DFT results

According to DFT-r2SCAN, TeSO4 in No. 46 has a volume of 15 Å³ per atom.
At the DFT-r2SCAN level, CuS2 in Pa-3 shows a volume of 16 Å³ per atom. In the lab, it shows a volume of 16.17 Å³/atom (diffraction).
According to DFT-r2SCAN, WC-type MoN in P-6m2 has a volume of 10 Å³ per atom. Experiment gives MoN (P63mc) a volume of 10.01 Å³/atom (diffraction).
According to DFT-r2SCAN, Ba3Nb2O2(PO4)4 in No. 2 has a volume of 15 Å³ per atom.